How well do first-principles methods describe Ti3Pt5 (Ibam)?

Volume
- lab: 15.21 Å³/atom (diffraction)
- calculated, r2SCAN: 15.38 Å³/atom
- calculated, PBE: 15.66 Å³/atom